Formula & Space group & System & Method & Remark & V/N [Å3/atom] & measured \\
\hline
GaLiK$_{2}$F$_{6}$ & Fm$\bar{3}$m, no. 225 & under 7.5 GPa & r2SCAN & - & 11.2 & - \\
Cu$_{2}$Pt$_{3}$ & R$\bar{3}$m, no. 166 & under 10 GPa & MEAM (force field) & - & 13.5 & - \\
Al$_{2}$B$_{2}$P$_{3}$As & P3m1, no. 156 & - & PET-OMAD-S (machine-learned potential) & - & 16.1 & - \\
Mn$_{3}$Si & Pm$\bar{3}$n, no. 223 & - & r2SCAN & doubtful & 11.3 & Mn3Si (Fm-3m): volume = 11.67 Å³/atom (diffraction) \\
Co$_{3}$LaPu$_{4}$ & I4/mcm, no. 140 & - & r2SCAN & doubtful & 21.6 & - \\
MgFeCu$_{2}$N (magnesium iron copper nitride) & P4/mmm, tetragonal & - & PBEsol & - & 11.7 & - \\
Ta$_{2}$YLaO$_{8}$ & C2, no. 5 & +1% (001) biaxial strain & r2SCAN & - & 13.2 & - \\
NiCo$_{2}$FeMn & Fmm2, no. 42 & +2.4% (001) biaxial strain & SevenNet-0 (machine-learned potential) & doubtful: it relaxed to a cell whose proportions differ from the given one's by over 8% & 11.2 & - \\
Co$_{5}$MoCr$_{2}$ & Cmmm, no. 65 & - & SevenNet-0 (machine-learned potential) & - & 11.5 & - \\
PbSiN$_{2}$ & I$\bar{4}$2d, no. 122 & - & PBEsol+D3(BJ) & - & 13.3 & - \\
Sb$_{4}$S$_{2}$TeSeCl$_{4}$ & Cm, no. 8 & - & HSE06+D3 & - & 30.1 & - \\
RuMn$_{3}$Ti$_{4}$ & Pmmm, no. 47 & - & PBEsol & - & 13.1 & - \\